r2SCAN gives an Y dopant on a Sr site (YSr) in strontium dioxide [Cmcm] (1 of 12 replaced) a lattice constant a of 5.207 Å, a lattice constant b of 8.135 Å, a lattice constant c of 4.846 Å, a mean distance from the doped site to its 8 nearest neighbours of 2.384 Å and a change in volume per atom of -1.553 %.

r2SCAN+D3(BJ) gives a Sb dopant on a Se site (SbSe) in HfSn$_{2}$Se$_{6}$ [R$\bar{3}$] (1 of 24 replaced) a lattice constant a of 6.746 Å, a lattice constant c of 18.67 Å, a mean distance from the doped site to its 3 nearest neighbours of 2.614 Å and a change in volume per atom of 3.432 %.

rVV10 gives HCuTlSeO$_{5}$ [P2$_{1}$/m] (remark: not the ground state) a lattice constant a of 4.597 Å, a lattice constant b of 5.979 Å and a lattice constant c of 9.100 Å.

r2SCAN predicts that Re substituting for W in WO3 [P4/nmm] (1 in 8) has a lattice constant a of 5.331 Å, a lattice constant c of 3.911 Å, a mean distance from the doped site to its 6 nearest neighbours of 1.889 Å and a change in volume per atom of -0.821 %.

r2SCAN predicts that Mg substituting for Al (next to 4 P) in InAl3P3Sb [R3m] (1 in 12) has a lattice constant a of 4.059 Å, a lattice constant c of 40.43 Å, a mean distance from the doped site to its 4 nearest neighbours of 2.519 Å and a change in volume per atom of 0.692 %.

r2SCAN+rVV10 gives a Pt dopant on a Ti site (PtTi) in ZrTiSe$_{4}$ [P2/m] (1 of 4 replaced) a lattice constant a of 6.152 Å, a lattice constant b of 3.688 Å, a lattice constant c of 6.302 Å, a mean distance from the doped site to its 6 nearest neighbours of 2.568 Å and a change in volume per atom of -0.035 %.

HSE06 predicts that Ga2Al3PAs4 [R3m] has a lattice constant a of 3.989 Å, a lattice constant c of 48.83 Å, a density of 4.080 g/cm³, a mean distance to the nearest neighbour of 2.430 Å and a shortest distance between two atoms of 2.369 Å.

r2SCAN predicts that Ga$_{4}$Al$_{3}$AsSb$_{6}$ [Cm] has a lattice constant a of 7.467 Å, a lattice constant b of 4.307 Å and a lattice constant c of 24.73 Å.

r2SCAN+D3(BJ) predicts that antimony monophosphide [P$\bar{1}$] has a lattice constant a of 3.192 Å, a lattice constant b of 5.598 Å, a lattice constant c of 6.108 Å, a density of 4.990 g/cm³, a mean distance to the nearest neighbour of 2.391 Å and a mean spacing of the layers of 5.398 Å.

r2SCAN+rVV10 gives W$_{2}$SeTe$_{3}$ [P2$_{1}$/m] a lattice constant a of 6.029 Å, a lattice constant b of 3.483 Å, a lattice constant c of 14.11 Å, a density of 9.300 g/cm³, a mean distance to the nearest neighbour of 2.633 Å and a β of the conventional cell of 90.77 °.

r2SCAN predicts that In substituting for Si (site 1 of 2) in LaYSiO5 [Pc] (1 in 4) has a lattice constant a of 9.389 Å, a lattice constant b of 7.436 Å, a lattice constant c of 6.812 Å, a mean distance from the doped site to its 4 nearest neighbours of 2.058 Å and a change in volume per atom of 4.052 %.

r2SCAN predicts that PdIn6 [P4/mmm] has a lattice constant a of 4.532 Å and a lattice constant c of 8.367 Å.

r2SCAN predicts that Pt5TlAs [P4/mmm] has a lattice constant a of 4.039 Å and a lattice constant c of 7.202 Å.

r2SCAN gives SrCaSb [I4/mmm] a lattice constant a of 4.892 Å and a lattice constant c of 17.34 Å.

r2SCAN predicts that a Ti dopant on an Y site (TiY) (3-fold site) in Y$_{3}$InN$_{2}$ [P6$_{3}$/mmc] (1 of 18 replaced) has a lattice constant a of 3.484 Å, a lattice constant c of 21.15 Å, a mean distance from the doped site to its 3 nearest neighbours of 2.102 Å and a change in volume per atom of -2.186 %.

r2SCAN gives Na2LaYSe4 [P2/m] a lattice constant a of 7.348 Å, a lattice constant b of 4.250 Å and a lattice constant c of 7.368 Å.

r2SCAN gives a Br dopant on a Se site (BrSe) (site 3 of 3) in Sc$_{6}$BSe$_{5}$ [C2/m] (1 of 15 replaced) a lattice constant a of 6.609 Å, a lattice constant b of 11.49 Å, a lattice constant c of 6.619 Å, a mean distance from the doped site to its 6 nearest neighbours of 2.908 Å and a change in volume per atom of 0.620 %.

r2SCAN gives a nanosheet of indium trichloride a lattice constant a of 6.467 Å and a height between the outermost atoms of 2.893 Å.

r2SCAN gives AgAl$_{5}$ [P4/mmm] a lattice constant a of 2.871 Å and a lattice constant c of 11.78 Å.

r2SCAN predicts that A15 Mo3Si [Pm-3n] has a lattice constant a of 4.883 Å. When it is measured, a = 4.89 Å.

r2SCAN predicts that InAsS$_{4}$ [I$\bar{4}$] has a lattice constant a of 5.826 Å and a lattice constant c of 9.308 Å.

r2SCAN gives rock-salt niobium(IV) carbide [Fm$\bar{3}$m] a lattice constant a of 13.45 Å. Measurements on NbC (Fm-3m) find a = 4.461 Å (γ, fcc (rock-salt)).

r2SCAN gives TaVFe [Imma] a lattice constant a of 4.847 Å, a lattice constant b of 5.034 Å, a lattice constant c of 6.703 Å, a density of 11.69 g/cm³, a mean distance to the nearest neighbour of 2.547 Å and a mean distance from V to its 6 nearest neighbours of 2.422 Å.

r2SCAN gives In$_{2}$Al$_{3}$PAs$_{4}$ [Imm2] a lattice constant a of 4.095 Å, a lattice constant b of 4.106 Å and a lattice constant c of 29.04 Å.

r2SCAN predicts that Rb2KCu3As2 [R-3m] has a lattice constant a of 5.981 Å and a lattice constant c of 20.63 Å.

r2SCAN predicts that a K dopant on a Ba site (KBa) in BaPtGe [P2$_{1}$3] (x_K = 25%) has a lattice constant a of 6.780 Å, a mean distance from the doped site to its 20 nearest neighbours of 3.801 Å and a change in volume per atom of -0.466 %.

r2SCAN predicts that GeSi3C [R-3m] has a lattice constant a of 3.623 Å and a lattice constant c of 45.24 Å.

r2SCAN predicts that Pb$_{2}$HgO$_{2}$Cl$_{2}$ [C2/m] has a lattice constant a of 11.90 Å, a lattice constant b of 3.928 Å, a lattice constant c of 7.974 Å, a density of 7.646 g/cm³, a mean distance to the nearest neighbour of 2.427 Å and a β of the conventional cell of 123.2 °.

r2SCAN predicts that a Ge dopant on a P site (GeP) (site 1 of 2) in Al$_{2}$NP [Cm] (1 of 8 replaced) has a lattice constant a of 11.49 Å, a lattice constant b of 3.403 Å, a lattice constant c of 6.140 Å, a mean distance from the doped site to its 4 nearest neighbours of 2.398 Å and a change in volume per atom of 0.375 %.

r2SCAN gives a Zn dopant on a Pd site (ZnPd) (site 2 of 3) in Zr$_{3}$Pd$_{4}$ [R$\bar{3}$] (1 of 16 replaced) a lattice constant a of 12.62 Å, a lattice constant c of 5.526 Å, a mean distance from the doped site to its 8 nearest neighbours of 2.913 Å and a change in volume per atom of 0.462 %.

r2SCAN predicts that MgCu8In3 [P3m1] has a lattice constant a of 5.032 Å and a lattice constant c of 7.878 Å.

r2SCAN predicts that Y$_{2}$Pd$_{3}$PtGe$_{4}$ [C222] has a lattice constant a of 5.936 Å, a lattice constant b of 5.948 Å and a lattice constant c of 10.37 Å.